Computed values

According to rev-vdW-DF2, TiSnS<sub>3</sub>Se (space group P3m1) has a lattice constant a of 3.581 Å, a lattice constant c of 11.76 Å, a density of 4.345 g/cm³ and a mean distance to the nearest neighbour of 2.528 Å. According to PBE, MoFeB (space group Fmmm) has a lattice constant a of 4.542 Å, a lattice constant b of 7.490 Å, a lattice constant c of 7.654 Å, a density of 8.296 g/cm³, a mean distance to the nearest neighbour of 2.276 Å and a shortest distance from Fe to its first shell of neighbours of 2.259 Å. According to PBEsol, ZnCd<sub>3</sub>S<sub>3</sub>Se (space group P1) has a lattice constant a of 4.065 Å, a lattice constant b of 7.098 Å, a lattice constant c of 7.835 Å, a density of 4.971 g/cm³ and a mean distance to the nearest neighbour of 2.442 Å. At the PBE level, IrPtGeSi (space group Pm) ((001)-plane biaxial strain: +1.5%) shows a lattice constant a of 5.624 Å, a lattice constant b of 3.694 Å, a lattice constant c of 6.124 Å, a density of 12.74 g/cm³, a mean distance to the nearest neighbour of 2.445 Å and a shortest distance from Si to its first shell of neighbours of 2.414 Å. At the PBEsol level, BaSrZn<sub>2</sub>O<sub>2</sub>S<sub>2</sub> (space group Amm2) ((001)-plane biaxial strain: -0.75%) shows a lattice constant a of 5.907 Å, a lattice constant b of 3.823 Å, a lattice constant c of 12.64 Å, a density of 5.256 g/cm³, a mean distance to the nearest neighbour of 2.241 Å and a shortest distance from O to its first shell of neighbours of 1.966 Å. At the r2SCAN level, Ga2Al2SiO8 (space group Cm) (+0.75% biaxial strain in the (001) plane) shows a lattice constant a of 12.15 Å, a lattice constant b of 2.923 Å, a lattice constant c of 9.176 Å, a density of 4.413 g/cm³, a mean distance to the nearest neighbour of 1.796 Å and a shortest distance from Ga to its first shell of neighbours of 1.814 Å. According to rev-vdW-DF2, WMoSeTe<sub>3</sub> (space group P3m1) has a lattice constant a of 3.477 Å, a lattice constant c of 13.81 Å, a density of 8.515 g/cm³, a mean distance to the nearest neighbour of 2.675 Å, a shortest distance from Te to its first shell of neighbours of 2.726 Å and a longest distance from Te to its first shell of neighbours of 2.731 Å. At the r2SCAN level, TiTaC<sub>2</sub> (titanium tantalum carbide) (space group C2/m) (+1.5% strain applied along the [001] axis) shows a lattice constant a of 10.31 Å, a lattice constant b of 3.110 Å, a lattice constant c of 5.473 Å, a density of 9.732 g/cm³, a mean distance to the nearest neighbour of 2.188 Å and a shortest distance from C to its first shell of neighbours of 2.184 Å. When Sr2GaSbO6 (I4/m) is measured, a = 5.54, c = 7.9 Å (B-site ordered tetragonal double perovskite, 300 K, laboratory powder XRD) and the density is 6.22 g/cm³ (tetragonal). According to PBEsol, tetragonal double perovskite Sr<sub>2</sub>GaSbO<sub>6</sub> has a lattice constant a of 5.526 Å, a lattice constant c of 8.008 Å, a density of 6.283 g/cm³ and a mean distance to the nearest neighbour of 2.100 Å. At the PBE level, a 2D form of TiSn<sub>2</sub>S<sub>6</sub> (titanium tin sulfide) shows a lattice constant a of 3.605 Å, a lattice constant b of 18.99 Å, a mean distance to the nearest neighbour of 2.516 Å, a height between the outermost atoms of 2.973 Å, a shortest distance from Ti to its first shell of neighbours of 2.467 Å and a longest distance from Ti to its first shell of neighbours of 2.492 Å. According to PBEsol, HfZr<sub>2</sub>TiN<sub>4</sub> (hafnium zirconium titanium nitride) (space group Fmmm) has a lattice constant a of 6.320 Å, a lattice constant b of 6.328 Å, a lattice constant c of 8.922 Å, a density of 8.654 g/cm³ and a mean distance to the nearest neighbour of 2.227 Å. According to PBEsol, FeNiBP (space group Pm) (4 GPa) has a lattice constant a of 4.078 Å, a lattice constant b of 3.209 Å, a lattice constant c of 5.686 Å, a density of 6.985 g/cm³, a mean distance to the nearest neighbour of 2.042 Å and a shortest distance from P to its first shell of neighbours of 1.966 Å. In the lab, unstrained TbH2 (cubic, Fm-3m) shows a = 5.246 Å. In the lab, unstrained TbH2 (fluorite, Fm-3m) shows a density of 7.4 g/cm³. According to PBEsol, TbH<sub>2</sub> (terbium hydride) (space group Fm-3m) ((111)-plane biaxial strain: -1.5%) (remark: not the ground state) has a lattice constant a of 5.138 Å, a density of 7.881 g/cm³, a mean distance to the nearest neighbour of 2.222 Å, a shortest distance from Tb to its first shell of neighbours of 2.222 Å, a longest distance from Tb to its first shell of neighbours of 2.235 Å and a strain normal to the (111) plane of 0.589 %. At the PBE+D3(BJ) level, BiTaS<sub>2</sub>Se<sub>2</sub> (space group Cm) (+3% strain applied along the [010] axis) shows a lattice constant a of 12.17 Å, a lattice constant b of 3.697 Å, a lattice constant c of 6.567 Å, a density of 6.950 g/cm³, a mean distance to the nearest neighbour of 2.542 Å and a shortest distance from S to its first shell of neighbours of 2.309 Å. According to PBE, CdMnTi<sub>2</sub>O<sub>6</sub> (cadmium manganese titanium oxide) (space group R3) ((0001)-plane biaxial strain: +1.5%) has a lattice constant a of 5.304 Å, a lattice constant c of 14.42 Å, a density of 5.091 g/cm³, a mean distance to the nearest neighbour of 1.956 Å, a shortest distance from Mn to its first shell of neighbours of 2.119 Å and a longest distance from Mn to its first shell of neighbours of 2.303 Å. At the PBE level, PbSrTi<sub>2</sub>O<sub>6</sub> (lead strontium titanium oxide) (space group P4/mmm) shows a lattice constant a of 3.951 Å, a lattice constant c of 7.909 Å, a density of 6.543 g/cm³ and a mean distance to the nearest neighbour of 2.134 Å. When SnF2 (C2/c) is measured, the density is 4.85 g/cm³ (293 K). At the PBE level, SnF<sub>2</sub> (tin fluoride) (space group P4<sub>1</sub>2<sub>1</sub>2) (starting from the P41212 structure) shows a lattice constant a of 5.245 Å and a density of 4.469 g/cm³. At the PBE level, ordered Mg<sub>0.5</sub>Zn<sub>0.5</sub>O (space group P3m1) ((0001)-plane biaxial strain: +0.8%) shows a lattice constant a of 3.325 Å, a lattice constant c of 15.51 Å, a density of 4.082 g/cm³, a mean distance to the nearest neighbour of 2.002 Å, a shortest distance from Zn to its first shell of neighbours of 2.008 Å and a longest distance from Zn to its first shell of neighbours of 2.026 Å. At the r2SCAN level, NbMoN<sub>2</sub> (niobium molybdenum nitride) (space group P-3m1) ((0001)-plane biaxial strain: -1%) shows a lattice constant a of 2.859 Å, a lattice constant c of 5.786 Å, a density of 8.791 g/cm³, a mean distance to the nearest neighbour of 2.186 Å, a shortest distance from N to its first shell of neighbours of 2.177 Å and a longest distance from N to its first shell of neighbours of 2.213 Å. At the PBE level, a 2D form of Bi<sub>2</sub>Sb<sub>2</sub>Te<sub>3</sub>Se<sub>3</sub> shows a lattice constant a of 4.238 Å, a lattice constant b of 7.332 Å, a mean distance to the nearest neighbour of 2.900 Å, a height between the outermost atoms of 7.675 Å, a shortest distance from Sb to its first shell of neighbours of 2.694 Å and a longest distance from Sb to its first shell of neighbours of 3.374 Å. At the PBE level, InGaPAs (space group Pmn2<sub>1</sub>) ((001)-plane biaxial strain: -2%) shows a lattice constant a of 4.057 Å, a lattice constant b of 8.103 Å, a lattice constant c of 5.957 Å, a density of 4.926 g/cm³, a mean distance to the nearest neighbour of 2.440 Å and a shortest distance from As to its first shell of neighbours of 2.479 Å. According to r2SCAN, VNbCN (space group R3m) ((0001)-plane biaxial strain: -2.4%) has a lattice constant a of 2.979 Å, a lattice constant c of 15.14 Å, a density of 7.274 g/cm³, a mean distance to the nearest neighbour of 2.087 Å, a shortest distance from V to its first shell of neighbours of 2.002 Å and a longest distance from V to its first shell of neighbours of 2.183 Å. According to PBEsol, PdNiSi<sub>2</sub> (palladium nickel silicide) (space group Pmc2<sub>1</sub>) has a lattice constant a of 3.370 Å, a lattice constant b of 5.846 Å, a lattice constant c of 5.349 Å, a density of 6.974 g/cm³, a mean distance to the nearest neighbour of 2.326 Å and a shortest distance from Ni to its first shell of neighbours of 2.303 Å. According to PBEsol, Sr<sub>2</sub>TiNbO<sub>6</sub> (strontium titanium niobium oxide) (space group P4/mmm) ((110)-plane biaxial strain: -0.8%) has a lattice constant a of 3.960 Å, a lattice constant c of 7.853 Å, a density of 5.557 g/cm³, a mean distance to the nearest neighbour of 2.115 Å, a shortest distance from Ti to its first shell of neighbours of 1.948 Å and a longest distance from Ti to its first shell of neighbours of 1.980 Å. At the r2SCAN level, CuIn2GeO6 (space group P-6m2) shows a lattice constant a of 3.437 Å, a lattice constant c of 11.46 Å, a density of 6.544 g/cm³ and a mean distance to the nearest neighbour of 1.948 Å. As measured, FeO (wuestite, Fm-3m) has a density of 6 g/cm³. According to LDA, FeO (space group I-4m2) has a lattice constant a of 3.107 Å, a lattice constant c of 4.225 Å, a density of 5.850 g/cm³, a mean distance to the nearest neighbour of 1.879 Å, a shortest distance from Fe to its first shell of neighbours of 1.879 Å and a longest distance from Fe to its first shell of neighbours of 1.879 Å. As measured, Rb2Pd3Se4 (orthorhombic Fddd, layered kagome) has a = 11.075, b = 27.094, c = 6.355 Å (powder XRD, on the paper's own axes). At the PBEsol level, Rb<sub>2</sub>Pd<sub>3</sub>Se<sub>4</sub> (rubidium palladium selenide) (space group Fddd) ((001)-plane biaxial strain: +0.75%) shows a lattice constant a of 6.396 Å, a lattice constant b of 11.16 Å, a lattice constant c of 26.72 Å, a density of 5.613 g/cm³, a mean distance to the nearest neighbour of 2.707 Å and a shortest distance from Se to its first shell of neighbours of 2.455 Å. According to PBE, WGeSi (space group I4mm) has a lattice constant a of 3.284 Å, a lattice constant c of 8.075 Å, a density of 10.85 g/cm³ and a mean distance to the nearest neighbour of 2.646 Å. In the lab, Ta (Im-3m) at ambient pressure shows a density of 16600 kg/m³ (at STP). In the lab, Ta (bcc, Im-3m) at ambient pressure shows a = 3.3 Å (298 K). According to PBEsol, Ta (space group Im-3m) (at 12 GPa) has a lattice constant a of 3.225 Å, a density of 17.92 g/cm³, a mean distance to the nearest neighbour of 2.793 Å, a shortest distance from Ta to its first shell of neighbours of 2.793 Å, a longest distance from Ta to its first shell of neighbours of 2.793 Å and a change in volume of -5.044 %. At the PBE level, YScAlN<sub>3</sub> (yttrium scandium aluminum nitride) (space group P3m1) shows a lattice constant a of 3.209 Å, a lattice constant c of 7.774 Å, a density of 4.858 g/cm³ and a mean distance to the nearest neighbour of 2.230 Å. At the PBEsol level, CoNi<sub>6</sub>Cu intermetallic (space group P4/mmm) (-1.6% strain applied along the [001] axis) shows a lattice constant a of 3.495 Å, a lattice constant c of 6.837 Å, a density of 9.439 g/cm³, a mean distance to the nearest neighbour of 2.435 Å, a shortest distance from Cu to its first shell of neighbours of 2.463 Å and a longest distance from Cu to its first shell of neighbours of 2.471 Å. According to PBEsol, Cs2Pb2ClBr5 (space group Fmm2) has a lattice constant a of 11.17 Å, a lattice constant b of 11.90 Å, a lattice constant c of 11.48 Å, a density of 4.852 g/cm³, a mean distance to the nearest neighbour of 3.036 Å and a shortest distance from Br to its first shell of neighbours of 2.960 Å.